DFT results

Crystal & Symmetry & System & experimental value & Method & Remark & Result \\
\hline
SrGeP2O8 & C2/m & - & SrGeP2O8 (C2/c): volume = 12.17 Å³/atom (293 K, diffraction) & CAM-B3LYP & - & atomic volume 12.4 A^3/atom \\
MgCu2SiTe3Se & Cm & - & - & SevenNet-0 (machine-learned potential) & - & E_f -0.35 eV atom⁻¹ \\
NbHfCN & R3m & - & - & MACE-MPA-0 (machine-learned potential) & - & atomic volume 11.5 A^3/atom \\
TlRhTiMg & F-43m & - & - & MS1 & - & harmonic mean of the directional hole effective masses 0.759 mₑ \\
Ti3HfC4 & Pm-3m & - & - & DFT (r2SCAN) & - & atomic volume 10.8 A^3/atom \\
Zn3S2Te & I-4m2 & under uniaxial strain of -0.5% in the [001] direction & - & PET-OMat-S (machine-learned potential) & - & direction-averaged lattice contribution to the thermal conductivity at 300 K 8.839 W/m-K; κ_lat ⊥ c at 300 K 10.06 W/m-K; Tr(κL)/3 at 300 K with zero isotopic mass variance 9.175 W/m-K \\
NiCN2 (nickel cyanamide) & P-6m2 & 8 GPa & - & DFT (PBEsol) & - & volume strain εV -7.670 % \\
RbBrCl2 & R-3m & - & - & DFT (r2SCAN) & - & lowest optical-branch frequency at the BZ center (negative for an imaginary mode) 58.85 1/cm; average high-frequency dielectric constant 3.152; polarization-averaged long-wavelength refractive index 1.775; optical birefringence (extraordinary minus ordinary) 0.581 \\
Hf2PTe2 & R-3m & on the lattice of Hf2PSe2 & - & optB88-vdW & without LO-TO splitting & ω_max(Γ) 369 1/cm \\
Sn4HfS6Se4 & P3m1 & - & - & rVV10 & without LO-TO splitting & ω_max(Γ) 321 1/cm \\
BiSeBr (bismuth selenide bromide) & P21/m & keeping the BiTeBr lattice & - & HSE06+D3 & - & lowest optical-branch frequency at the BZ center (negative for an imaginary mode) 32.78 1/cm \\
La2CoNiS6 & R-3 & - & - & DFT (PBEsol) & - & atomic volume 17.8 A^3/atom \\
Si2Ge3C & Cm & - & - & PET-OMAD-S (machine-learned potential) & - & atomic volume 17.3 A^3/atom \\
Si2Te3S & C2 & - & - & DFT (PBEsol) & doubtful & average high-frequency dielectric constant 9.039; direction-averaged lattice contribution to the thermal conductivity at 300 K 2.006 W/m-K; Tr(κL)/3 at 300 K with zero isotopic mass variance 2.049 W/m-K; polarization-averaged long-wavelength refractive index 3.006 \\
AlNbTi2C2 & P3m1 & - & - & HSE03 & - & near-Fermi-level density of states (DOS, window half-width ≈ 0.4 eV) 0.275 states/eV per atom \\
spinel dizinc stannate & - & - & highest zone-centre phonon = 667 cm⁻¹ (inverse spinel, ceramic, 300 K, Raman spectroscopy) & PBEsol+U+SOC & without LO-TO splitting & ω_max(Γ) 684 1/cm \\
MgC2 & P42/mnm & - & - & HLE17 & - & calculated band-gap energy 3.54 eV \\
Zr6CN5 & R32 & - & - & DFT (PBEsol) & - & intrinsic resistivity at 300 K 71.5 μΩ cm \\
Ga5P2As3 & I-4m2 & - & - & PBE0 & - & atomic volume 21.8 A^3/atom \\
HgZn3Se4 & P-43m & - & - & hybrid DFT (HSE06) & - & calculated direct gap Eg,dir 1.572 eV \\
Mn2Pb & P63/mmc & - & - & DFT (r2SCAN) & doubtful & atomic volume 19.2 A^3/atom \\
PbAgAsO4 & P-1 & - & - & DFT (r2SCAN) & without LO-TO splitting & ω_max(Γ) 805 1/cm \\
Ni4BC & P4/mmm & - & - & hybrid DFT (HSE06) & - & near-Fermi-level density of states (DOS, window half-width ≈ 0.2 eV) 0.155 states/eV per atom \\
Ru2RhNi & P2/m & - & - & SevenNet-l3i5 (machine-learned potential) & - & E_f 0.13 eV atom⁻¹ \\
Na2FrAsS4 & I-42m & (100) plane strained biaxially by +2.25% & - & DFT (PBEsol) & without LO-TO splitting & ω_max(Γ) 394 1/cm \\
RuCuP & F-43m & - & - & DFT (r2SCAN) & - & second-order elastic constant C44 66.35 GPa; Poisson's ratio (Voigt–Reuss–Hill average) 0.351; longitudinal acoustic velocity (polycrystalline average) 6.028 km/s; isotropic aggregate VS 2.887 km/s; Debye temperature ΘD from the average sound velocity 406.8 K \\
AlTa2C MAX phase & P63/mmc & (11-20) in-plane biaxial strain of -3%, no out-of-plane cell relaxation & unstrained AlTa2C (211 MAX phase, P63/mmc): band gap = 0 eV (a metal, no gap) & MS-PBEl & - & calculated band-gap energy 0.00 eV \\
bismuthinite (bismuth sulphide) & Pnma & - & Bi2S3 (Pnma): smallest direct gap = 1.7 eV (electrodeposited film) & HSE06+D3(BJ) & - & calculated direct gap Eg,dir 1.914 eV \\
SrSnV2O8 & P-3m1 & - & - & hybrid DFT (HSE06) & - & calculated band-gap energy 4.83 eV \\
PdTlKCl3Br & Pm & - & - & DFT (r2SCAN) & - & atomic volume 31.1 A^3/atom \\
Ga2MgSiO6 & R3 & - & - & DFT (r2SCAN) & - & E_f -2.49 eV atom⁻¹ \\
TaIrAu & Imm2 & - & - & optB86b-vdW & - & near-Fermi-level density of states (DOS, window half-width ≈ 0.2 eV) 0.502 states/eV per atom; ⟨vF⟩ 4.683 10⁵ m/s \\